NbO2 (space group No. 141), +0.5% uniaxial deformation along [110] by DFT (r2SCAN) → atomic volume 11.8 Å^3/atom [measured: unstrained NbO2 (I41/a): volume 11.59 Å³/atom (diffraction)]
ReSSe, sheet by DFT (PBEsol) → vacuum work function 4.25 eV
rock-salt TiN (space group Fm-3m), -3% uniaxial strain along [001] by GFN1-xTB (tight binding) → atomic volume 9.1 Å^3/atom [measured: unstrained TiN (Fm-3m): volume 9.49 Å³/atom (diffraction)]
Mo2CoNiP2 (space group No. 189) by DFT (PBE) (remark: doubtful: the average over energy may be far from the value at the Fermi level itself, and can even change the other way) → electronic density of states near the Fermi level (within about 0.4 eV) 0.636 states/eV per atom
CoNiSi2 (space group No. 31) by DFT-LDA → electronic density of states near the Fermi level (within about 0.2 eV) 0.326 states/eV per atom
Al2AsSb (space group No. 160) by DFT-LDA → average electron effective mass 0.10 mₑ
Ruddlesden–Popper Sr3Ti2O7 (space group I4/mmm), -0.8% uniaxial strain along [110] by DFT (PBE) → a-axis lattice constant 3.925 Å, cell parameter along the c axis 20.55 Å, mass per unit volume 4.936 g cm⁻³, mean nearest-neighbour distance 2.125 Å, d_min(Sr–first shell) 2.505 Å, maximum first-shell bond length around strontium 2.795 Å [measured: unstrained Sr3Ti2O7 (I4/mmm): a = 3.903 Å]
IrNi3Ge2Si2 (space group Pm), +3% biaxial strain in the (001) plane, other dimensions held by RPBE → electronic density of states near the Fermi level (within about 0.2 eV) 0.313 states/eV per atom
In2AsSb (space group No. 115) by r2SCAN+D3(BJ) → VRH shear modulus G 24.37 GPa, Young's modulus (Voigt–Reuss–Hill average) 63.18 GPa, single-crystal elastic constant C11 89.03 GPa, single-crystal elastic constant C12 25.85 GPa, single-crystal elastic constant C13 40.59 GPa, single-crystal elastic constant C33 73.12 GPa
MoReSe4 (space group Cm) by rev-vdW-DF2 → mean bond length between the Se site and its 3 nearest neighbours 2.545 Å
CsTiBr3 (space group No. 194), under biaxial strain of +3% in the (0001) plane by DFT (r2SCAN) (remark: doubtful: the k-mesh, or the interpolation on it, may be too coarse) → net spin moment 0.28 Bohr magnetons per atom
c-Si by DFT (r2SCAN) → T_m 1811 K [measured: melting point 1685 K (diamond)]